Calculated properties

## BaHfCCl in No. 160, neutral chlorine vacancy (V_{Cl}), supercell of 28 atoms
DFT (PBE) results
density of states within about 0.4 eV of the Fermi level: 0.416 states/eV per atom

## PtPdTe2Se2 in Pm
MACE-MPA-0 (machine-learned potential) results
remark: doubtful: it includes the strain energy of another functional's geometry
formation energy: -0.34 eV per atom

## 1T-TiSe2 in P-3m1, sheet, 1 layer
DFT (LDA) results
formation energy: -1.12 eV per atom

## β-Si3N4(0001) slab, t_film = 7.3 Å
DFT (PBE) results
ionization potential: 5.77 eV

## rhombohedral LaAlO3 in R-3c
DFT (PBEsol) results
lattice constant a: 5.357 Å
lattice constant c: 13.06 Å
density: 6.566 g/cm³
mean distance to the nearest neighbour: 2.018 Å
mean distance from Al to its 6 nearest neighbours: 1.901 Å
experimental value: a = 3.79 Å (rhombohedrally distorted perovskite, pseudo-cubic cell), density 6.51 g/cm³ (pseudocubic perovskite, single crystal, 298 K)

## Ba2AlAs, film with its surfaces parallel to the (010) planes, around 8 Å in thickness, indices relative to the ordered structure's axes, outermost Al exchanged for Ga
DFT (PBE) results
mean distance to the nearest neighbour: 3.024 Å
height between the outermost atoms: 5.193 Å
distance from a replaced site to the nearest atom of the rest of the film: 2.652 Å

## HfTiN(100) slab in No. 31, t_film = 4.7 Å
BLYP results
work function: 2.65 eV

## bcc In(111) slab, t_film = 6.6 Å
r²SCAN+SOC results
surface energy: 0.36 J/m²
experimental value: In (phase not stated): mean surface energy 0.674 J/m² (high temperature, printed temperature unit doubtful)

## Pb3Hf3N8 in Imm2, C substituting for N (site 4 of 4), 1 in 16
hybrid DFT (HSE06) results
remark: doubtful
net spin moment of the cell: 0.500 μB
largest spin moment on one atom: 0.083 μB

## Al4In2TeSe3S2, 2D form
DFT (PBEsol) results
mean in-plane Young's modulus of the sheet: 61.60 N/m

## InAlAsSb in R3m, (11-20) surface, 8.7 Å film
PBE+D3 results
ionization potential: 4.78 eV

## zinc-blende CdTe in F-43m, (110) surface, 7.0 Å film
HSE06@PBE results
theoretical band gap: 2.13 eV
experimental value: bulk CdTe (F-43m): band gap 1.56 eV (0 K)

## simple cubic Ge, substitutional silicon impurity (Si_{Ge}), on 1 of 32 sublattice sites
GFN1-xTB (tight binding) results
density of states within about 0.4 eV of the Fermi level: 0.489 states/eV per atom

## TiNbC2 in No. 123, neutral oxygen interstitial (O_{i}), 32-atom supercell, referenced to the pure elements
DFT (PBEsol) results
formation energy: 1.65 eV

## NiZn, film with its surfaces parallel to the (110) planes, thickness ~12 Å, Ag replacing the outermost Zn atoms
DFT (LDA) results
remark: doubtful
density of states within about 0.2 eV of the Fermi level: 0.554 states/eV per atom

## 3R-WS2 in No. 160, 2D form, 1L nanosheet
DFT (LDA) results
electron affinity: 3.94 eV

## Sr2FeO4, film with its surfaces parallel to the (001) planes, approximately 12 Å thick, indexed in the unit cell of the ordered structure
DFT (PBE) results
lattice constant a: 3.868 Å
mean distance to the nearest neighbour: 2.109 Å
height between the outermost atoms: 10.10 Å

## GeSi2N4 in No. 160, substitutional oxygen impurity at the nitrogen site (O_{N}) (site 3 of 4), on 1 of 16 sublattice sites
DFT (PBE) results
theoretical widest gap near the Fermi level: 1.792 eV
theoretical gap between filled and empty levels: 0.000 eV

## SnSi4C in P3m1, neutral Si vacancy (next to 3 C and 1 Si), under -1.6% of biaxial strain in the (0001) plane (on the ordered crystal's own axes), 24-atom cell
LAK results
density of states within about 0.4 eV of the Fermi level: 0.195 states/eV per atom

## HfTiSi4 in Amm2, (010) surface, 7.2 Å film
DFT (PBE) results
density of states within about 0.2 eV of the Fermi level: 0.711 states/eV per atom

## InAl2P2As in No. 156, neutral phosphorus vacancy (V_{P}) (next to 3 Al and 1 In), supercell of 24 atoms
DFT (PBEsol) results
mean outward shift of the defect site's first shell of neighbours: -0.145 Å
largest shift of a host atom: 0.780 Å

## Mo3Se5S, 2D form
AM05 results
remark: doubtful
ionization potential: 5.48 eV

## BaSn5 in P6/mmm
DFT (r2SCAN) results
formation energy: -0.28 eV per atom

## Ta4Nb2C3 in Cm
DFT (PBEsol) results
mean distance from C to its 6 nearest neighbours: 2.173 Å

## w-BN(10-10) slab in No. 186, t_film = 4.4 Å
DFT (r2SCAN) results
ionization potential: 5.93 eV

## ZnNiTe2 in P-3m1, (10-10) surface, 11.0 Å film
DFT (r2SCAN) results
remark: doubtful: it includes the strain energy of another functional's geometry
surface energy: 0.20 J/m²

## NiO in Fm-3m, neutral Ni vacancy, 32-atom cell, O-rich
vdW-DF2 results
remark: doubtful: it includes the strain energy of another functional's geometry
formation energy: -4.88 eV

## NbMoReS6 in No. 8, 2D form, 1L nanosheet
r²SCAN+D3(BJ) results
ionization potential: 5.83 eV

## ordered InSb0.5As0.5 in No. 115
DFT (PBEsol) results
volume: 31.4 Å³ per atom

## Sc2AlN3 in No. 11
DFT (PBEsol) results
hole mass (harmonic mean over directions): 0.430 m_e
shear modulus (Hill average): 155.7 GPa
Young's modulus (Hill average): 378.6 GPa
highest zone-centre vibration of the computed cell: 704.1 cm⁻¹

## alpha-LiAlO2 in R-3m
PW91 results
remark: doubtful: it includes the strain energy of another functional's geometry
formation energy: -2.83 eV per atom
experimental value: LiAlO2 (P41212): formation enthalpy -1188 kJ/mol (298.15 K, isoperibol solution calorimetry)

## Si2CGe(11-20) slab in No. 156, t_film = 6.9 Å
DFT (PBE) results
surface energy: 0.27 J/m²